GGA-PBEsol gives CrSi2-type tantalum digermanide (11-21) an electron work function of 4.39 eV. r2SCAN+U gives Ni4TiGeO8 (space group F-43m) a magnetic moment per atom of 0.00 μ_B/atom. Boltzmann equation in the hybrid HSE06 predicts that BeZnSi2As4 (space group I-4) (temperature: 300) has a direction-averaged lattice thermal conductivity κ_lat at 300 K from the HSE06 phonon BTE of 39.53 W m⁻¹ K⁻¹, a min. principal κL (300 K, BTE, HSE06) of 37.32 W m⁻¹ K⁻¹, a max/min LTC anisotropy at 300 K (DFT-HSE06 + BTE) of 1.09, a phonon ⟨Γ/ω⟩ at 300 K (HSE06, BTE) of 0.39 % and a relative weight of the Wigner coherence term in κ_lat at 300 K (BTE with the HSE06 hybrid functional) of 0.14 %. r²SCAN gives La3Mg7Tl4 (1 1 2) (space group C2/m, No. 12) a specific surface energy of 0.82 J m-2. r²SCAN predicts that the (010) surface of La2Au3In5 (space group Cmc21) has an electron work function of 4.22 eV. Boltzmann equation in PET-MAD, on a structure that the potential relaxed and DFT didn't predicts that Mg3ZnS4 (space group Pmn21) (temperature: 300) has a wave-like tunneling fraction of κL at 300 K from the Boltzmann transport equation with a machine learning potential of 1.40 %, a τ_4ph⁻¹/τ_tot⁻¹ for heat-carrying phonons at T = 300 K (machine-learned potential, Boltzmann equation) of 9.0 %, a phonon mean free path at 50% cumulative lattice thermal conductivity at 300 K (BTE, machine-learning potential) of 103.7 nm, a lattice thermal conductivity along the a axis at 300 K from the Boltzmann transport equation with a machine learning interatomic potential of 15.95 W m⁻¹ K⁻¹, a BTE-calculated LTC along the b axis at 300 K using a machine-learning force field (MLFF) of 13.84 W m⁻¹ K⁻¹ and a lattice thermal conductivity κL in the c direction at 300 K from the phonon BTE with a machine learning interatomic potential of 16.04 W m⁻¹ K⁻¹. r2SCAN+rVV10 gives ordered ZnTe0.25Se0.75 (space group R3m, No. 160) a maximum acousto-optic figure of merit M2 for longitudinal waves of 6.41 10⁻¹⁵ s³/kg, a maximum Brillouin figure of merit n⁷p²/(ρv) of 19.7 10⁻⁹ m² s/kg, a pressure coefficient of the mean refractive index of -3.39 10⁻³ per GPa and a maximum stress-optic constant C of 23.4 per TPa. r²SCAN predicts that KZn4Sb3O12 (space group R3) has a volume of 12.6 Å³ per atom. Experimentally, it has a volume of 12.44 Å³/atom (293 K, diffraction). r²SCAN predicts that the (101) surface of AgCuHgSnTe4 (space group I-4) has a specific surface energy of 0.30 J m-2. r²SCAN gives Sm2SiO4Se (space group Pbcm, No. 57) an E_f of -3.30 eV atom⁻¹. Boltzmann equation in the hybrid HSE06, with Al's mass set to 150 predicts that chalcopyrite copper aluminium ditelluride (temperature: 300, mass of: Al, mass: 150.0) has a proportion of lattice thermal conductivity due to interband phonon tunnelling at 300 K (Boltzmann transport, HSE06, modified mass for one element) of 1.29 %, a proportion of heat-carrying phonon scattering due to 4-phonon interactions at 300 K (Peierls-Boltzmann equation, HSE06 hybrid functional, one element assigned a different mass) of 14.2 %, a 50% heat accumulation mean free path Λ50 at 300 K from the Boltzmann transport equation (HSE06, mass substitution on one element) of 137.8 nm, a lattice thermal conductivity along the a axis at 300 K from the Boltzmann transport equation using HSE06, with the mass of one element altered of 7.80 W m⁻¹ K⁻¹, a κL along b at 300 K (BTE, HSE06, one element's mass modified) of 7.80 W m⁻¹ K⁻¹ and a c-axis κL at 300 K (HSE06, phonon BTE, one element's mass modified) of 8.82 W m⁻¹ K⁻¹. r²SCAN predicts that SrPtZn3Ge (space group P-6m2) has a calculated density of 8.04 g/cm³, an energy relative to the most stable decomposition products of 219 meV per atom, a cohesive energy of 2.99 eV atom⁻¹ and a DOS(EF) of 0.41 per eV per atom. r²SCAN gives Mn2CoGe3 (space group Cmmm, No. 65) a volume of 14.8 Å³ per atom. r2SCANh predicts that Er2Be2GeO7 (space group P-42_1m, No. 113) has an electronic contribution to the dielectric constant of 3.41, a lowest optical phonon frequency ω_opt(Γ) of 87 cm-1 and a top of the phonon spectrum at Γ with the LO–TO correction applied of 1044 cm-1. r2SCANh gives wolframite indium orthotantalate a volume of 12.0 Å³ per atom. Measurements on it find a volume of 11.98 Å³/atom (diffraction). r2SCAN+U predicts that Ho2NiMnO6 (space group P2_1/c, No. 14) (remark: without scattering by spins) has a κL along a at 300 K (BTE, r2SCAN+U) of 6.90 W m⁻¹ K⁻¹, a lattice thermal conductivity along the b axis at 300 K (BTE, r2SCAN+U) of 7.17 W m⁻¹ K⁻¹, a r²SCAN+U Boltzmann transport lattice thermal conductivity κ_lat along [001] at 300 K of 6.91 W m⁻¹ K⁻¹, a largest eigenvalue of κ_lat (r2SCAN+U, phonon BTE, T = 300 K) of 7.47 W m⁻¹ K⁻¹ and an average lattice thermal conductivity of the isotopically pure crystal at 300 K (BTE, r2SCAN+U) of 7.15 W m⁻¹ K⁻¹. r2SCAN+rVV10 gives ordered GaSe0.5S0.5 (space group P-6m2, No. 187) a magnetic moment per atom of 0.00 μ_B/atom. r²SCAN predicts that PbSnO4 (space group I-4, No. 82) has a calculated density of 5.10 g/cm³, an energy relative to the most stable decomposition products of 433 meV per atom and a cohesive energy of 3.89 eV atom⁻¹. r2SCAN+rVV10 predicts that strontium yttrium tantalate (space group P2_1/c, No. 14) has a magnetic moment per atom of 0.00 μ_B/atom. r2SCAN+U predicts that Li4Mn3O8 (space group C2/m, No. 12) has a calculated density of 4.01 g/cm³ and an energy relative to the most stable decomposition products of 56 meV per atom. r2SCAN+D4 gives As2Te2S (space group R-3m, No. 166) a magnetic moment per atom of 0.00 μ_B/atom. r2SCAN with the gap of HSE06, with independent particles predicts that Sr2VCl6 (space group P21/c) has an extinction coefficient κ of the film at a wavelength of 365 nm of 0.00 and an optical constant n of the film at a wavelength of 365 nm of 1.78. r²SCAN predicts that the (011) surface of Ba5Bi3O (space group Fmmm) has a specific surface energy of 0.44 J m-2. GGA-PBEsol gives Ti3GaC4 (space group Pm-3m, No. 221) a calculated VBM–CBM gap of 0.00 eV. r²SCAN predicts that YRhAl (space group Pnma, No. 62) has a volume of 19.1 Å³ per atom. r²SCAN predicts that ordered VW0.5Mo0.5 (space group F-43m, No. 216) has a width of the spectral range with hyperbolic behavior of 0.00 eV, a chroma in the L*a*b* color space of 3, a CIE L* of 80.8, a CIE a* of -1, a CIE 1976 colour parameter b* of 3 and a smallest principal plasma frequency ħω_p of 7.23 eV. r²SCAN gives Lu3Co2Ge7 (space group Cmmm, No. 65) an elastic shear modulus of 47 GPa and a Young modulus of 122 GPa. r²SCAN gives Pt2Si3 (0001) (space group P6_3/mmc, No. 194) an electron work function of 4.34 eV. r2SCAN+rVV10 gives Li2TiAs2 (space group P-3m1, No. 164) a bulk modulus B of 63 GPa. optB86b-vdW gives copper(I) tetracyanoborate (space group P-43m, No. 215) a magnetic moment per atom of 0.00 μ_B/atom. GGA-PBEsol predicts that Ti5Sn2 (4 0 1) (space group C2/m, No. 12) has a specific surface energy of 1.74 J m-2. r²SCAN gives Ag5Au4Zn2 (space group P-1, No. 2) a calculated density of 13.12 g/cm³, an energy relative to the most stable decomposition products of 28 meV per atom, a cohesive energy of 2.91 eV atom⁻¹ and a DOS(EF) of 0.26 per eV per atom.